r²SCAN+rVV10 predicts that monoclinic CuIn2Se3I (Cm) has a volume of 28.3 Å³ per atom.

DFT (r2SCAN) predicts that SrNi4Al8 (I4/mmm) has a volume of 14.6 Å³ per atom.

Measurements on Ce2PdGa12 (P4/nbm) find a volume of 19.31 Å³/atom (diffraction). DFT (r2SCAN) predicts that tetragonal Ce2PdGa12 (P4/nbm) has a volume of 19.2 Å³ per atom.

r²SCAN+rVV10 gives tetragonal ordered Cs1.5Rb0.5Te (P-4m2) a volume of 56.3 Å³ per atom.

DFT (r2SCAN) gives trigonal Fr2NaCoH6 (P-3m1) a volume of 18.6 Å³ per atom.

r²SCAN+U predicts that Ba2Tb2Mn4O11 (Ibam) has a volume of 12.4 Å³ per atom.

DFT (r2SCAN) predicts that monoclinic Ta3Ga7 (C2/m) has a volume of 15.8 Å³ per atom.

Measurements on C17H17N3O4 (P1) find a volume of 9.09 Å³/atom (100 K, diffraction). r²SCAN+rVV10 predicts that triclinic C17H17N3O4 (P1) has a volume of 8.7 Å³ per atom.

In the lab, Bi2CuO4 (P4/ncc) shows a volume of 14.96 Å³/atom (75 K, diffraction). DFT (r2SCAN) gives tetragonal Bi2CuO4 (I4/mmm) a volume of 13.7 Å³ per atom.

r²SCAN+rVV10 gives C12H21NO2 (P-1) a volume of 7.8 Å³ per atom.

DFT (r2SCAN) gives rhombohedral CaHf(SO4)3 (R3c) a volume of 16.0 Å³ per atom.

Experimentally, RbBaScSi3O9 (P21/c) has a volume of 14.05 Å³/atom (diffraction). DFT (r2SCAN) gives monoclinic RbBaScSi3O9 (P21/c) a volume of 14.1 Å³ per atom.